First-principles data

| formula | symmetry | case | theory | remark | calculated band gap [eV] | measured |
|---|---|---|---|---|---|---|
| Y3NiAl3Ge2 | P-62m | - | HSE06 hybrid DFT | - | 0.0 | - |
| IrNi4 | - | (100)-oriented slab, ~8 Å thick ({310} of the parent cubic lattice), outermost Ni replaced by Fe | HISS | - | 0.0 | - |
| Ga3Al2NP4 | - | (010) film, about 8 Å thick (on the ordered crystal's own axes), with Sb for the outermost P | HSEsol | - | 1.6 | - |
| K2AgNiBr6 | R-3 | - | DFT (PBEsol) | - | 0.0 | - |
| (11-20)-oriented YCuSi surface | P-6m2 | 16.3 Å thick film | DFT (PBEsol) | - | 0.0 | - |
| (11-20)-oriented LiNbO3-type LiReO3 surface | - | 10.1 Å thick film | HSE06 hybrid DFT | - | 0.0 | - |
| (010)-oriented Sb2Se3 surface | P21/m | 8.0 Å thick film | HSE06 hybrid DFT | - | 1.8 | bulk Sb2Se3 (orthorhombic, Pnma): band gap = 1.2 eV |
| (100)-oriented CoNi4 surface | C2/m | 10.6 Å thick film | r2SCAN-L | - | 0.0 | - |
| MgCdS2 | P-4m2 | - | HSE06 hybrid DFT | - | 3.0 | - |
| (10-11)-oriented Fe3Ga2 surface | R-3m | 10.1 Å thick film | HSE12 | - | 0.0 | - |
| (11-20)-oriented CsBrF6 surface | R-3m | 8.6 Å thick film | HSE06 hybrid DFT | - | 4.7 | - |
| Ce2Pd2Pb | P4/mbm | - | HSEsol | - | 0.0 | - |
| (110)-oriented Ru2IrSi3 surface | P4/mmm | 4.2 Å thick film | HSEsol | - | 0.0 | - |
| Sr2MnTeO6 | I4/m | (100) surface, 11.2 Å film | HISS | not the ground state | 2.4 | - |
| CaBe2N2 | I4/mcm | (100) surface, 8.3 Å film | HSE06 hybrid DFT | - | 3.0 | - |
| CaAg2SiSe4 | I222 | (100) surface, 7.0 Å film | HSE06 hybrid DFT | doubtful: the cells may differ in a second way, such as a distortion that only some of them made, so their differences needn't come from the stated change | 1.9 | - |
| (100)-oriented NbIr surface | Pmma | 6.8 Å thick film | r2SCAN meta-GGA | - | 0.0 | bulk NbIr (phase not stated): band gap = 0 eV (a metal, no gap) |
| Pd8Ga2Ge | Immm | - | r2SCAN meta-GGA | - | 0.0 | - |
| (10-10)-oriented Rb2AgCoCl6 surface | P-3m1 | 11.8 Å thick film | N12-SX | - | 2.7 | - |
| CuInSnTe2Se2 | P1 | - | revTPSS | - | 0.5 | - |
| CaCoO | P42/mmc | - | HISS | doubtful: the run may have ended in a false, metastable or unconverged electronic or spin state | 0.0 | - |
| TiNbMoCo | F-43m | - | HSE06 hybrid DFT | - | 0.0 | - |
| Sr5Sn2 | - | (001)-oriented slab, thickness ≈ 8 Å, Al substituted for the outermost Sn | HSE06 hybrid DFT | - | 0.0 | - |
| (100)-oriented Ta8Sn surface | I4/mmm | 4.9 Å thick film | r2SCAN meta-GGA | - | 0.0 | - |
| (0001)-oriented SnBr2 surface | P63/m | 8.8 Å thick film | HSE12s | - | 3.7 | bulk SnBr2 (Pnma): band gap = 3.4 eV |
| ZrV2 | P63/mmc | (10-10) surface, 8.9 Å film | r2SCAN meta-GGA | - | 0.0 | bulk ZrV2 (Fd-3m): band gap = 0 eV (a metal, no gap) |
| alpha-CuGaO2 | - | - | HISS+SOC | - | 3.4 | band gap = 2.55 eV (powder, optical absorption) |
| Sc2Ag3Ga2 | Cmmm | (110) surface, 12.0 Å film | HISS | - | 0.0 | - |
| (110)-oriented Co4NiIn5 surface | P4/mmm | 4.4 Å thick film | r2SCAN meta-GGA | - | 0.0 | - |
| (11-20)-oriented Ba4SSe3 surface | R-3m | 11.5 Å thick film | HSE06 hybrid DFT | - | 2.4 | - |
| HfTiNi2 | P21/m | (010) surface, 7.9 Å film | HSE06 hybrid DFT | - | 0.0 | - |
| (001)-oriented NbCuTe2 surface | P21/m | 20.6 Å thick film | DFT (PBEsol) | - | 0.0 | - |